* InAlTe3 (P21/m): SCAN0 theoretical smallest direct gap 2.040 eV
* TiNb₂Al (P4₂/mmc): PBEsol+DMFT theoretical band gap 0.00 eV
* PtZn₂Ga (P6₃/mmc): BEEF-vdW density of states within about 0.2 eV of the Fermi level 0.225 states/eV per atom
* IrGe (P2₁3): HSE Poisson's ratio (Hill average) 0.377, longitudinal speed of sound in a polycrystal 4.595 km/s, transverse speed of sound in a polycrystal 2.039 km/s, elastic Debye temperature 282.0 K [experiment: IrGe (Pnma): Debye temperature = 160 K (polycrystal, calorimetric, T^3 term of normal-state low-temperature heat capacity)]
* CdCN2 (I-42d): MS2 (remark: doubtful: it includes the strain energy of another functional's geometry) formation energy 0.20 eV/atom
* RbNa₄CuO₂Se (P4/mmm): HSE12 lowest optical phonon at the zone centre (negative if imaginary) 62.43 cm⁻¹
* Cs₂H₆GeO₆ (R3̄): r²SCAN bulk modulus 19 GPa
* SnWS₂Te₂ (P3m1): HSE (remark: doubtful: it includes the strain energy of another functional's geometry) formation energy -0.16 eV/atom
* CsCuSe (Cmcm), +2.4% [100] uniaxial strain: GGA-PBEsol lowest optical phonon at the zone centre (negative if imaginary) 20.88 cm⁻¹, mean electronic relative permittivity 4.566, long-wavelength refractive index (mean over directions) 2.137
* Sn₂PtSSe₅ (P3m1), P = 4 GPa: r2SCAN+rVV10 (remark: without LO-TO splitting) highest zone-center phonon 316 cm-1
* TiNb₂Si₂C₅ (P3m1): HSE lowest optical phonon at the zone centre (negative if imaginary) 58.35 cm⁻¹
* TiAs₂O₆Br₂ (P3̄): SevenNet-0+D3(BJ) (machine-learned potential) (remark: doubtful: the cells may differ in a second way, such as a distortion that only some of them made, so their differences needn't come from the stated change) lowest optical phonon at the zone centre (negative if imaginary) 72.97 cm⁻¹
* Sc₂AlN₃ (Pmmn): r²SCAN electron effective mass 0.37 m_e
* Zr₃S₃Se₂Te (R3): rVV10 (remark: without LO-TO splitting) highest zone-center phonon 289 cm-1
* 3R graphite (C), P = 2 GPa: vdW-DF3-opt1 volume 8.3 Å³/atom [experiment: C (R-3m) at ambient pressure: volume = 8.74 Å³/atom (diffraction)]
* Sc3Sb2S (Immm), on the lattice of Sc3As2S: r²SCAN mean distance to the nearest neighbour 2.627 Å, mean distance from the Sb site to its 6 nearest neighbours 2.753 Å